Computed values

crystal, symmetry, case, method, remark, result, experimental value
Fe₁₂Si₅, R32, -, DFT-r2SCAN, -, electronic density of states near the Fermi level (within about 0.4 eV) 0.542 states/eV per atom; degree of spin polarisation around E_F -52.09 %; largest single-site spin moment (m_max) 2.762 Bohr magnetons, -
Ta₆CrOsRu₄, Immm, P = 6 GPa, v2-sregTM, -, electronic density of states near the Fermi level (within about 0.4 eV) 0.850 states/eV per atom, -
In4Se5S3, Cm, Cm order with 44% unlike pairs, rVV10, -, ΔE_f -0.40 eV atom⁻¹, -
rutile-type ZrO2, P42/mnm, -, rigid-ion Morse (force field), -, volume per atom 12.8 Å^3/atom, ZrO2 (P21/c): volume 11.88 Å³/atom (diffraction)
Ta₆O, C2/m, -, DFT-r2SCAN, -, electronic density of states near the Fermi level (within about 0.4 eV) 0.573 states/eV per atom; Voigt–Reuss–Hill shear modulus 100.2 GPa; VRH-averaged elastic modulus E 260.7 GPa; Poisson's ratio (Hill) 0.301; longitudinal sound velocity v_l (polycrystalline) 4.691 km s⁻¹; transverse wave speed c_T in a polycrystalline solid 2.505 km s⁻¹, -
Nb₆Fe₇, R3̄m, P = 8 GPa, PET-OMat-S (machine-learned potential), -, volume per atom 13.5 Å^3/atom, -
SrCaCr2O8, I-4m2, -, DFT-r2SCAN, -, bulk modulus K 72 GPa, -
Ti₄C₃O, R3̄m, -, DFT-r2SCAN, -, lattice constant a 3.063 angstrom; cell length c 29.87 angstrom; density 4.997 g cm⁻³; average nearest-neighbor distance 2.112 angstrom, -
ZrPdSi, P6₃mc, -, DFT-r2SCAN, -, electronic density of states near the Fermi level (within about 0.2 eV) 0.252 states/eV per atom, -
W₂Ru₂Cu₃Ni, Cmmm, -, DFT-r2SCAN, -, volume per atom 13.0 Å^3/atom, -
SrNiSeO₆, P312, -, MACE-MPA-0+D3(BJ) (machine-learned potential), -, second-order elastic constant C44 36.51 GPa; Poisson's ratio (Hill) 0.314; longitudinal sound velocity v_l (polycrystalline) 6.068 km s⁻¹; transverse wave speed c_T in a polycrystalline solid 3.162 km s⁻¹; Θ_D (elastic) 454.1 K, -
B₄P₃As, I4̄2m, -, DFT-PBEsol, -, m_h* (harmonic average over directions) 0.275 m0; Voigt–Reuss–Hill shear modulus 153.8 GPa; VRH-averaged elastic modulus E 350.5 GPa; second-order elastic constant C11 327.9 GPa; second-order elastic constant C12 79.27 GPa, -
MoCu, Pmma, -, OFR2, -, electronic density of states near the Fermi level (within about 0.2 eV) 0.718 states/eV per atom; average band velocity magnitude at E_F 3.818 10⁵ m/s, -
NbPd₃Pt₅, Imm2, -, BLYP, doubtful: it includes the strain energy of another functional's geometry, ΔE_f -0.30 eV atom⁻¹, -
HfMnC, P-62m, -, DFT-HSE06, doubtful: it includes the strain energy of another functional's geometry, ΔE_f 0.10 eV atom⁻¹, -
YScAu2Cd2, P4/mmm, "+3% biaxial strain in the (110) plane, other dimensions held", vdW-DF3-opt1, -, calculated bandgap energy 0.00 eV, -